Q: What does PET-MAD-S 1.6+D3(BJ) (machine-learned potential) give for In₂AlGaSe₆ in No. 160 (+0.75% strain applied along the [112̄0] axis)?
A: The volume per atom is 25.4 A^3/atom.

Task: estimate the PBEsol result for Fe2N in Pbcn.
Answer: volume per atom 9.0 A^3/atom
In the lab, Fe2N (P-31m) shows a volume of 9.75 Å³/atom (diffraction).

Q: What does M06-SX give for NiAs-type MgTe in P63/mmc (+1.5% biaxial strain in the (0001) plane)?
A: The volume per atom is 26.5 A^3/atom.
Experimentally, unstrained MgTe (P63mc) has a volume of 33.00 Å³/atom (diffraction).

Task: estimate the PBEsol result for Cs4CuHgAs2 in C2/m.
Answer: volume per atom 34.5 A^3/atom

Q: What does r2SCAN give for Hg₅ZnSe₅Te in No. 143 (+3% (0001) biaxial strain)?
A: The volume per atom is 30.4 A^3/atom.

Task: estimate the r2SCAN result for NaCaP in F-43m.
Answer: volume per atom 25.8 A^3/atom

Q: What does r2SCAN give for Ce₂PdPt₅Al₄ in No. 65 (remark: doubtful)?
A: The volume per atom is 17.9 A^3/atom.

Q: What does HSE06 give for OsIn3 in P42/mnm?
A: The volume per atom is 22.6 A^3/atom.

Q: What does r2SCAN give for Zr₂Ta₃NbN₂ in No. 99 (-1.6% (001) biaxial strain)?
A: The volume per atom is 15.1 A^3/atom.

Task: estimate the r2SCAN result for B2 PdCu in No. 221.
Answer: volume per atom 13.3 A^3/atom
Measurements on it find a volume of 13.34 Å³/atom (diffraction).

Q: What does EAM (force field) give for C15 ZrFe2 in Fd-3m (-1.5% biaxial strain in the (001) plane)?
A: The volume per atom is 13.4 A^3/atom.
In the lab, unstrained ZrFe2 (Fd-3m) shows a volume of 14.83 Å³/atom (diffraction).

Task: estimate the SOGGA result for ZrVNbSb in No. 139.
Answer: volume per atom 18.1 A^3/atom